[GGA-PBE] orthorhombic TiVCo2 in Pmm2, (001)-plane biaxial strain: +2.4%: volume = 12.7 Å³/atom
[GGA-PBE] Li4CaB2O6 in Pnnm, +1.5% biaxial strain in the (100) plane: volume = 10.4 Å³/atom
[PW91] B2 TiRu in Pm-3m, -1.2% [110] uniaxial strain: volume = 14.5 Å³/atom [observed: unstrained TiRu (Pm-3m): volume 14.47 Å³/atom (diffraction)]
[GGA-PBE] rhodochrosite (MnCO3) in R-3c: volume = 10.5 Å³/atom [observed: volume 10.29 Å³/atom (295 K, diffraction)]
[GGA-PBE] orthorhombic TiSiCSn in Pmm2: volume = 17.6 Å³/atom
[PBE+D3(BJ)] hexagonal ZrBr3 in P63/mcm, (11-20)-plane biaxial strain: +2.4%: volume = 31.3 Å³/atom
[GGA-PBEsol] tetragonal Mo5Si3: volume = 14.0 Å³/atom [observed: volume 14.17 Å³/atom (diffraction)]
[MACE-MPA-0 (machine-learned potential)] rhombohedral LaAl2BO6 in R32: volume = 10.3 Å³/atom
[r2SCAN meta-GGA] rhombohedral SrMgSeTe in R3m: volume = 28.6 Å³/atom
[PBE+D3(BJ)] monoclinic NbTe2: volume = 25.0 Å³/atom [observed: volume 26.20 Å³/atom (diffraction)]
[GGA-PBE] AuNiPdSn in P3m1, -2% biaxial strain in the (11-20) plane: volume = 18.6 Å³/atom
[GGA-PBEsol] orthorhombic Nb2O5 in Pmm2: volume = 12.3 Å³/atom [observed: Nb2O5 (C2/c): volume 11.91 Å³/atom (diffraction)]
[r2SCAN+rVV10] hexagonal AlBN2 in P-62m: volume = 11.1 Å³/atom
[GGA-PBEsol] MgLa2TiO6 in P21/c: volume = 12.0 Å³/atom [observed: volume 12.10 Å³/atom (diffraction)]
[PET-OMAD-S (machine-learned potential)] hexagonal TaNbN2 in P-6m2, +1% [0001] uniaxial strain: volume = 10.7 Å³/atom
[PBE+D3] rhombohedral Ga5PSb4 in R3m: volume = 27.7 Å³/atom
[MACE-MPA-0 (machine-learned potential)] L12 FeNi3, +1% [111] uniaxial strain: volume = 11.2 Å³/atom [observed: unstrained FeNi3 (Pm-3m): volume 11.14 Å³/atom (diffraction)]
[GGA-PBEsol] orthorhombic Li12Mn4SO11 in Amm2, (010)-plane biaxial strain: +1% (remark: not the ground state): volume = 10.6 Å³/atom
[rVV10] Ag: volume = 18.1 Å³/atom [observed: volume 17.05 Å³/atom (293 K, diffraction)]
[MACE-MPA-0 (machine-learned potential)] tetragonal GeSb2Se4 in I-4m2, at a pressure of 0.5 GPa: volume = 26.2 Å³/atom
[r2SCAN meta-GGA] rock salt SnSe in Fm-3m, (001)-plane biaxial strain: +1.6%: volume = 28.0 Å³/atom [observed: unstrained SnSe (Fm-3m): volume 27.27 Å³/atom (diffraction)]
[GGA-PBEsol] orthorhombic Ti2W5 in Fmmm, -1% [100] uniaxial strain: volume = 15.6 Å³/atom
[LAK] zinc-blende BP in F-43m: volume = 11.8 Å³/atom [observed: volume 11.68 Å³/atom (diffraction)]
[MACE-MPA-0 (machine-learned potential)] orthorhombic PbZn2SeTe2 in Imm2: volume = 33.0 Å³/atom